First-principles data

compound; symmetry; system; theory; remark; result; observed
Ba2RuSnO6; P4/mmm; Sb substituting for Sn, 1 in 4; r2SCAN; doubtful; "net spin moment of the cell 7.322 μB; largest spin moment on one atom 1.052 μB"; -
ZrTa4C5; R-3m; neutral C vacancy (site 3 of 3), 40-atom cell; r2SCAN; -; density of states within about 0.4 eV of the Fermi level 0.293 states/eV per atom; -
trigonal ordered SnTe0.25S0.75Se; P3m1; two-dimensional structure, thickness of 2 layers; HSE06@PBE; -; theoretical smallest direct gap 1.300 eV; -
(11-20)-oriented wurtzite indium mononitride surface; -; film 5.4 angstroms in thickness; HSEsol; -; theoretical band gap 1.2 eV; bulk InN (P63mc): band gap = 0.7 eV (300 K, direct)
(100)-oriented tetragonal rutile tin(IV) oxide surface; -; film 9.5 angstroms in thickness; PBEsol; -; surface energy 1.3 J/m2; -
rhombohedral HfMnO3; R3c; substitutional Au impurity at the Mn site (AuMn), sublattice concentration 1/8; r2SCAN+rVV10; -; "net spin moment of the cell 4 μB; largest spin moment on one atom 3.968 μB"; -
Ga3Al2Sb5; R3m; (11-20) surface, 4.3 Å film; PBE; -; electron affinity 3.8 eV; -
monoclinic Pb7S2Te5; C2/m; neutral Li interstitial defect (Li_{i}), 42-atom supercell, referenced to the pure elements; MACE-MPA-0 (machine-learned potential); -; defect formation energy -0.7 eV; -
orthorhombic LiSi2N3; Cmc21; substitutional Sb impurity at the Si site (SbSi), sublattice concentration 1/12; LDA; doubtful: it includes the strain energy of another functional's geometry; substitution energy 6.9 eV; -
orthorhombic ordered K0.5Na0.5LaSn2O6; Pmm2; -; PBE; doubtful; hole mass (harmonic mean over directions) 2.080 m_e; -
(110)-oriented CsCl-type ruthenium monosilicide surface; Pm-3m; film 4.2 angstroms in thickness; PBE; -; work function 4.8 eV; -
hexagonal manganese bismuthide (MnBi); P63/mmc; (10-10) surface, film 14.9 angstroms in thickness; PBEsol; doubtful: it includes the strain energy of another functional's geometry; surface energy 0.8 J/m2; -
bulk Janus 3R-MoSSe; -; two-dimensional structure, thickness of 2 layers; TPSS; doubtful; ionization energy 4.5 eV; -
ordered Ca0.25Sr0.75; -; thin film exposing the (111) face, approximately 14 Å thick, with Y on the outermost Ca sites; PBE; -; work function 2.7 eV; -
trigonal ordered MoS0.5Se1.25Te0.25; P3m1; -; LDA; -; theoretical gap between filled and empty levels 0.123 eV; -
orthorhombic ordered CoNiSi3.5Ge0.5; Fmm2; substitutional Cu impurity at the Si site (CuSi) (site 1 of 5), sublattice concentration 1/14; PBE; -; substitution energy 1.0 eV; -
Cs2PbCdBr3Cl3; Pmmm; -; SevenNet-0 (machine-learned potential); -; bulk modulus 25 GPa; -
trigonal Pt3SnS2Se6; P3m1; neutral missing S atom (VS) (next to 3 Sn), 36-atom simulation cell; r2SCAN+D3(BJ); -; "mean outward shift of the defect site's first shell of neighbours 0.053 Å; largest shift of a host atom 0.661 Å"; -
trigonal ordered Hg0.5Zn0.5S0.75Se0.25; P3m1; neutral missing Zn atom (VZn) (site 2 of 2), 32-atom supercell, referenced to the pure elements; SevenNet-0 (machine-learned potential); -; defect formation energy 2.9 eV; -
rhombohedral B2NP; R3m; -; HSE06; -; theoretical band gap 1.0 eV; -
Cu3Sn; Pmmn; (100) surface, 4.3 Å film; PBEsol; -; surface energy 1.4 J/m2; -
vacancy-ordered double perovskite Rb2TiCl6; Fm-3m; (111) surface, 17.7 Å film; LDA; -; ionization energy 6.9 eV; -
Sn4S5Se3; R3m; -; PBE; -; theoretical band gap 0.6 eV; SnS1.25Se0.75 (alloy, P-3m1): optical gap = 1.71 eV (300 K, piezoreflectance)
rhombohedral calcium subnitride (Ca2N); R-3m; -; LDA; -; "density of states within about 0.2 eV of the Fermi level 0.306 states/eV per atom; mean Fermi velocity 4.545 10⁵ m/s"; -
monoclinic Ti2N2O; Cc; -; PBE; -; "shear modulus (Hill average) 92.61 GPa; Young's modulus (Hill average) 242.3 GPa; Poisson's ratio (Hill average) 0.308; longitudinal speed of sound in a polycrystal 8.750 km/s; transverse speed of sound in a polycrystal 4.607 km/s"; -
TiTa2N3; I4/mmm; (001) surface, 13.0 Å film; vdW-DF-cx; doubtful: it includes the strain energy of another functional's geometry; surface energy 1.5 J/m2; -
YTaO4; P21; (100) surface, 15.5 Å film; RPBE; -; theoretical smallest direct gap 3.035 eV; bulk YTaO4 (C2/c): optical gap = 5.0 eV (single crystal, absorption edge from Tauc plots of polarized transmittance)
(110)-oriented orthorhombic Hg2K surface; Imma; film 8.6 angstroms in thickness; LDA; doubtful; density of states within about 0.2 eV of the Fermi level 0.393 states/eV per atom; -
NbWS4; Cm; -; vdW-DF-cx; -; theoretical band gap 0.0 eV; -
orthorhombic TiSnSrBaO6; Pmmm; -; rigid-ion Morse (force field); -; bulk modulus 160 GPa; -
hexagonal Al6Ni4HfBa; P6/mmm; substitutional Co impurity at the Ni site (CoNi) (site 1 of 2), sublattice concentration 1/12; PBEsol; -; "lattice constant a 5.266 Å; lattice constant c 7.933 Å; mean distance from the doped site to its 6 nearest neighbours 2.530 Å; change in volume per atom -0.169 %"; -
(001)-oriented rock-salt lead monosulfide surface; -; film 17.5 angstroms in thickness; PBE; doubtful: it includes the strain energy of another functional's geometry; surface energy 0.1 J/m2; -